Task: estimate the DFT-PBE result for RuNiGeSi (Pm).
Answer: atomic volume 13.7 Å3/atom

Task: estimate the r2SCAN+D3(BJ) result for CdMg4SSe4 (Imm2).
Answer: calculated Eg 2.78 eV

Task: estimate the DFT-PBEsol result for InGa2Al2Sb5 (Imm2) (-1% equibiaxial strain in (100)).
Answer: strain energy 2.034 meV per atom and mean biaxial stress (tension positive) -1.054 GPa

Q: What does LAK give for YAlN2 (P4/mmm)?
A: The orientationally averaged effective hole mass (harmonic average) is 0.296 m_e.

Q: What does BLYP give for ScGeGaTe4 (I-4m2)?
A: The density of states N(E) averaged over approximately EF ± 0.2 eV is 0.537 states/eV per atom.

Task: estimate the GFN1-xTB (tight binding) result for Ge15Si (Pm) (at 1 GPa).
Answer: atomic volume 23.9 Å3/atom

Task: estimate the DFT-HSE06 result for CsRbGe2Br6 (P4/mmm).
Answer: calculated Eg 1.26 eV

Task: estimate the SevenNet-l3i5+D3(BJ) (machine-learned potential) result for ordered Mg0.25Zn0.75S (Pm) (Pm-type order, 33% pairs of dissimilar atoms).
Answer: enthalpy of formation -1.02 eV atom⁻¹

Q: What does DFT-PBE give for PdAuAgPb (R-3m) (pressure: 5 GPa)?
A: The unit-cell edge length a is 4.716 angstrom, the c-axis length is 23.17 angstrom, the crystallographic density Dx is 13.81 g cm⁻³, the mean nearest-neighbour (NN) spacing is 2.873 angstrom and the average of the 8 shortest interatomic distances from the Pb site is 2.891 angstrom.

Q: What does DFT-HSE06 give for FeSi-type RuSi (P213) (-2.25% biaxial strain in the (001) plane) (remark: doubtful: the step to a band edge, which was taken from another method's bands, may not hold here)?
A: The calculated direct gap Eg,dir is 0.725 eV.
In experiments on unstrained RuSi (P213), the band gap is 0.31 eV (activated resistivity).

Q: What does DFT-PBE give for Sr2TiOsS6 (I4/m)?
A: The atomic volume is 20.8 Å3/atom.

Q: What does DFT-PBEsol give for WVC2 (Pmm2) (+3% equibiaxial strain in (001), other strain components zero)?
A: The density of states N(E) averaged over approximately EF ± 0.2 eV is 0.776 states/eV per atom, the mean Fermi velocity ⟨vF⟩ is 2.899 10⁵ m/s, the strain energy is 43.31 meV per atom and the mean biaxial stress (tension positive) is 23.07 GPa.